First-principles data

Compound & Symmetry & System & Method & Remark & Result & experiment \\
\hline
Al₂In₃NAs₄ & R3m & - & DFT-PBEsol & - & formation energy -0.1 eV/atom & - \\
ordered Hf₀.₅Ti₀.₅N & P4/mmm & applied [100]–[001] shear of +3.6% & LAK & - & density of states within about 0.2 eV of the Fermi energy 0.407 states/eV per atom; mean Fermi velocity ⟨vF⟩ 7.367 10⁵ m/s; E(ε) − E(0) 6.308 meV per atom; τ 5.271 GPa & - \\
ordered Ta₀.₅Nb₀.₅As₀.₂₅P₀.₇₅ & Pmm2 & ε = +2.4% along [100], all other strain components zero & PET-OMat-S (machine-learned potential) & - & E(ε) − E(0) 8.834 meV per atom; uniaxial stress (+ tensile, − compressive) 7.007 GPa & - \\
ZrNbTa2Si4 & Pmmm & at 6 GPa & PET-OMat-S (machine-learned potential) & - & average volume per atom 16 Å3/atom & - \\
Cr₂SrAs₂ & I4/mmm & ε_[001] = +1.2%, uniaxial & DFT-PBE & - & density of states within about 0.2 eV of the Fermi energy 0.673 states/eV per atom; maximum spin magnetic moment on a single atom 2.468 Bohr magnetons; E(ε) − E(0) 0.426 meV per atom; uniaxial stress (+ tensile, − compressive) 0.626 GPa & Cr2SrAs2 (I4/mmm): ordered moment 1.9 μB (for Cr, give or take 0.1, at 12 K, by neutron diffraction, on a polycrystal) \\
InS & R3m & - & PBE+D3 & - & min. optical phonon freq. at Γ (imag. as negative) 47.06 cm^-1 & - \\
Cu₂Au & Fm-3m & - & DFT-PBEsol & doubtful: the cell is unstable against strain in DFT & C11 107.5 GPa; C12 126.8 GPa; C44 -12.59 GPa & - \\
paraelectric TaLiO₃ & - & ε = -2.25% along [1-100], all other strain components zero & DFT-PBEsol & - & mean nearest-neighbour distance 1.931 angstrom; shortest O nearest-neighbour distance 1.920 angstrom; maximum first-shell O–neighbour separation r_max 1.980 angstrom & - \\